HSE06 gives the Hf₅N₄(101) surface [I4/m] (11.5 Å thick film) a theoretical band gap of 0.00 eV.
HISS+SOC gives the Y₂SbTe(110) surface [P4/mmm] (15.3 Å thick film) a theoretical band gap of 0.00 eV.
HISS+SOC predicts that SnLu₄GeTe₂ [I4̄] has a theoretical band gap of 0.87 eV.
HSE06 gives the (10-11) surface of CoNi [P-3m1] (4.1 Å film) a theoretical band gap of 0.00 eV.
HISS predicts that the Ir₅V(010) surface [Cmmm] (11.4 Å thick film) has a theoretical band gap of 0.00 eV.
r2SCAN gives the Co₃Ru₅(112̄0) surface [P3m1] (6.6 Å thick film) a theoretical band gap of 0.00 eV.
HSE12s predicts that AuAgCa₂As₂ [P6̄m2] has a theoretical band gap of 0.00 eV.
GW (G0W0 from r2SCAN) predicts that the SrLiAs(010) surface [Pnma] (9.0 Å thick film) has a theoretical band gap of 2.04 eV.
HSE06+D3(BJ) gives VMoNbS6 [Cm] (remark: doubtful) a theoretical band gap of 0.24 eV.
HSE06 predicts that LuAgTe2 [P-421m] has a theoretical band gap of 1.45 eV.
HSE06 predicts that the HfSc₃C₂S₂(112̄0) surface [P3m1] (8.5 Å thick film) has a theoretical band gap of 0.00 eV.
mBEEF predicts that the In₄Cu₂Au(100) surface [C2/m] (7.1 Å thick film) has a theoretical band gap of 0.00 eV.
LDA gives the CdPb₅S₆(010) surface [C2/m] (18.5 Å thick film) a theoretical band gap of 0.53 eV.
HSE06 gives Au₂CsP [Cmcm] a theoretical band gap of 1.67 eV.
LDA gives TiO2 [P63/mmc] a theoretical band gap of 3.28 eV. Experimentally, TiO2 (I41/amd) has a band gap of 3.4 eV.
PBEsol+D3(BJ) predicts that the Hg₂MgTe₃(010) surface [Imm2] (13.8 Å thick film) has a theoretical band gap of 0.84 eV.
HSE06+D3 gives Zr2I4BrCl [Pm] a theoretical band gap of 1.01 eV.
r2SCAN gives ErS [Fm3̄m] (remark: not the ground state) a theoretical band gap of 0.00 eV.
HSE06 gives Ag2InGaSe2Te2 [C2] a theoretical band gap of 1.13 eV.
r2SCAN+rVV10 predicts that VNbTi [P4/nmm] has a theoretical band gap of 0.00 eV.
PBEsol predicts that the RhAgRb₂Cl₆(110) surface [Fm3̄m] (10.5 Å thick film) (remark: doubtful: the gap is so narrow that the bands may be crossed or inverted) has a theoretical band gap of 0.12 eV.
rev-vdW-DF2 predicts that TiSe [Pnma] has a theoretical band gap of 0.00 eV.
HSE12s predicts that a slab cut parallel to the (101) plane of Au₂LaCa₂ (roughly 8 angstroms thick, using the ordered phase's crystallographic axes, outermost calcium atoms replaced by strontium) has a theoretical band gap of 0.00 eV.
r2SCAN predicts that the Al₄PtCo₂Ru(112̄0) surface [R3̄m] (8.3 Å thick film) has a theoretical band gap of 0.00 eV.
HSE12 gives InAg₄Au [Cmmm] a theoretical band gap of 0.00 eV.
PBEsol+DMFT predicts that ilmenite-type TiNiO₃ (remark: doubtful: differences from other cells or methods may come from unequal k-meshes, smearings or other settings) has a theoretical band gap of 3.09 eV.
PBEsol gives the Sn₂Ag₃Ni₃(112̄0) surface [R3̄m] (8.7 Å thick film) a theoretical band gap of 0.00 eV.
PBEsol gives a slab cut parallel to the (101̄1) plane of Ag₄Au (film thickness ~10 Å, {733}-oriented with respect to the parent cubic axes, Li in place of the outermost Ag) a theoretical band gap of 0.00 eV.
BEEF-vdW gives the CoRuLaB₂(100) surface [I4̄m2] (11.3 Å thick film) a theoretical band gap of 0.00 eV.
HISS predicts that the La₄As₂TeS(110) surface [Imma] (9.2 Å thick film) has a theoretical band gap of 0.00 eV.
HISS predicts that the (001) surface of Ca2Ni [Cmcm] (4.0 Å film) has a theoretical band gap of 0.00 eV.
LAK predicts that TaBa₂Li₃N₄ [C2/c] has a theoretical band gap of 2.95 eV.